{"compound": "AlVN2", "space_group": "P6_3/mmc", "method": "DFT (r2SCAN)", "bulk modulus B [GPa]": 311}
{"compound": "LiAg3S2", "space_group": "Ibam", "method": "r2SCAN+rVV10", "shear modulus [GPa]": 6, "Young's modulus [GPa]": 17}
{"compound": "KPdAlCl6", "space_group": "P-1", "method": "r2SCAN+rVV10", "V/N [A^3/atom]": 28.1}
{"compound": "FeOF", "space_group": "P4_2/m", "method": "r2SCAN+U", "ΔH_f [eV per atom]": -2.12}
{"compound": "LiTlAlF6", "space_group": "P-31c", "method": "DFT (r2SCAN)", "V/N [A^3/atom]": 12.5}
{"compound": "MgHfSn", "space_group": "P6_3/mmc", "method": "DFT (r2SCAN)", "theoretical density [g/cm³]": 8.43, "cohesion energy [eV per atom]": 3.92, "DOS at the Fermi level [per eV per atom]": 0.56}
{"compound": "SnP3", "space_group": "R-3m", "method": "r2SCAN+rVV10", "calculated E_gap [eV]": 0.00}
{"compound": "Hf3Zr2CoSn3", "space_group": "P6_3/mcm", "method": "DFT (r2SCAN)", "V/N [A^3/atom]": 20.6}
{"compound": "CeSc2In", "space_group": "P4/mmm", "method": "DFT-PBE", "calculated E_gap [eV]": 0.00}
{"compound": "KPt2Si", "space_group": "P4/mmm", "system": "no spin", "method": "DFT (r2SCAN)", "calculated E_gap [eV]": 0.00}
{"compound": "LuBi2O4Br", "space_group": "P4/mmm", "method": "vdW-DF-cx", "V/N [A^3/atom]": 16.8, "experimental value": "volume = 16.82 Å³/atom (diffraction)"}
{"compound": "Li4ZrO4", "space_group": "P-43m", "method": "r2SCANh", "ΔH_f [eV per atom]": -2.58, "experimental value": "Li4ZrO4 (phase not stated): formation enthalpy = -567 kcal/mol, or -2.73 eV/atom (single crystal, 298 K)"}
{"compound": "V3Ga", "space_group": "Fm-3m", "method": "DFT-PBE", "shear modulus [GPa]": 53, "Young's modulus [GPa]": 143}
{"compound": "Cs2HgSnPo4", "space_group": "I-42m", "method": "r2SCAN+rVV10", "bulk modulus B [GPa]": 17}
{"compound": "MgNiGa2", "space_group": "Cmcm", "method": "DFT-PBE", "V/N [A^3/atom]": 15.8}
{"compound": "NbOBr2", "space_group": "C2", "method": "vdW-DF3-opt2", "total magnetic moment per atom [μB/atom]": 0.00}